First-principles data

1. Ga2AlNP2 in I-4m2: MS-PBEl (remark: doubtful: the cell isn't fully relaxed) theoretical minimum direct energy gap 0.954 eV
2. BrCaClH₂O₂Sr in Cm, on the lattice of SrH2PbO2BrCl: DD-r2SCANH theoretical minimum direct energy gap 7.568 eV
3. LaNbO₄ in Cmc2₁: DD-r2SCANH theoretical minimum direct energy gap 5.253 eV [experiment: LaNbO4 (monoclinic fergusonite, C2/c): band gap = 4.35 eV (powder, UV-vis diffuse reflectance)]
4. Li2NaTa3O9 in P-3m1: HSE06 hybrid DFT theoretical minimum direct energy gap 3.922 eV
5. ZrGeO4 in Cmmm: WC theoretical minimum direct energy gap 1.328 eV
6. CdS₂SeSn₂ in P3m1: N12 theoretical minimum direct energy gap 0.577 eV
7. Cl₆K₂RbSc in R3̄, +0.5% uniaxial strain along [11-20]: DFT-LDA theoretical minimum direct energy gap 4.086 eV
8. Mg₂O₅Te in Cmcm: HSE06 hybrid DFT theoretical minimum direct energy gap 4.108 eV
9. AlBPSb in P3m1, -1% biaxial strain in the (0001) plane: HSE06 hybrid DFT theoretical minimum direct energy gap 1.996 eV
10. MgN₂Si in I4̄2d, at 15 GPa: HSE06 hybrid DFT theoretical minimum direct energy gap 4.974 eV [experiment: MgN2Si (Pna21): smallest direct gap = 6.35 eV (film, optical transmittance)]
11. ZnO in I4cm, -1.5% biaxial strain in the (110) plane: DD-r2SCANH theoretical minimum direct energy gap 3.316 eV [experiment: unstrained ZnO (P63mc): band gap = 3.2 eV (bulk)]
12. Al₂Ga₂N₅Sc in R3m, -0.5% biaxial strain in the (0001) plane: HSE06 hybrid DFT theoretical minimum direct energy gap 3.833 eV, elastic strain energy 0.779 meV atom⁻¹, half-trace of the in-plane stress tensor (compression negative) -2.176 GPa
13. AlGaSe₅ in I4̄, at 1 GPa: HSE06 hybrid DFT theoretical minimum direct energy gap 2.488 eV
14. SeSnTeZn in Pmn2₁: rVV10 theoretical minimum direct energy gap 0.860 eV
15. Br₆CsLi₄Rb in C2/m, on the lattice of CsRbLi4Cl6: DD-RSH-CAM theoretical minimum direct energy gap 7.510 eV
16. ClSeTl₃ in C2/m, on the lattice of Tl3SCl: HISS+SOC theoretical minimum direct energy gap 1.194 eV
17. BeHg3S4 in I-42m, -1% biaxial strain in the (001) plane: HISS theoretical minimum direct energy gap 1.863 eV, elastic strain energy 1.098 meV atom⁻¹, half-trace of the in-plane stress tensor (compression negative) -0.806 GPa
18. BiGe₂NbO₆ in R3: r2SCAN+rVV10 theoretical minimum direct energy gap 2.397 eV
19. Br₅Ca₂CdI in Cm, +2.4% uniaxial strain along [010], other dimensions held: r2SCAN+D3(BJ) theoretical minimum direct energy gap 3.417 eV
20. F₆SiSr in R3̄: r2SCAN meta-GGA theoretical minimum direct energy gap 7.974 eV
21. AgO₂Rb in Pmmm: HSE06 hybrid DFT theoretical minimum direct energy gap 2.855 eV
22. Rb3YI6 in R-3: HSE03 theoretical minimum direct energy gap 4.408 eV, Hill shear modulus 3.33 GPa, Young's modulus E in the Hill approximation 8.89 GPa, second-order elastic constant C11 14.99 GPa, second-order elastic constant C12 8.06 GPa, second-order elastic constant C13 6.22 GPa
23. CdO₆PtSn₂ in Cmmm, +1.5% uniaxial strain along [001]: HSE06 hybrid DFT (remark: doubtful) theoretical minimum direct energy gap 1.444 eV
24. PbCd3Se2Te2 in Amm2: GW (G0W0 from HSE06) theoretical minimum direct energy gap 2.213 eV
25. Na4AuIBrCl in P2/m, -0.8% uniaxial strain along [001]: DFT (PBEsol) theoretical minimum direct energy gap 2.367 eV
26. C5H3ClN2O2 in P1, at 2 GPa: DSH theoretical minimum direct energy gap 5.056 eV
27. BaO₂Zn in P3₁21: PBEsol+D3(BJ) theoretical minimum direct energy gap 2.527 eV
28. B3N2P in Imm2, +1.2% biaxial strain in the (100) plane: r2SCANh theoretical minimum direct energy gap 1.330 eV
29. LaPdSb in F4̄3m: rSCAN theoretical minimum direct energy gap 1.057 eV
30. H₂NNa in P4̄2₁m, -0.5% biaxial strain in the (001) plane: DFT-LDA theoretical minimum direct energy gap 2.757 eV
31. In2S3 in R-3c: mBJ theoretical minimum direct energy gap 1.970 eV [experiment: In2S3 (β, I41/amd): smallest direct gap = 2.03 eV (300 K, optical)]
32. Ga₂Se₂Te in I4₁md, -3% uniaxial strain along [001], other dimensions held: HSEsol theoretical minimum direct energy gap 2.702 eV, elastic strain energy 3.969 meV atom⁻¹, σ (uniaxial, tension positive) -1.419 GPa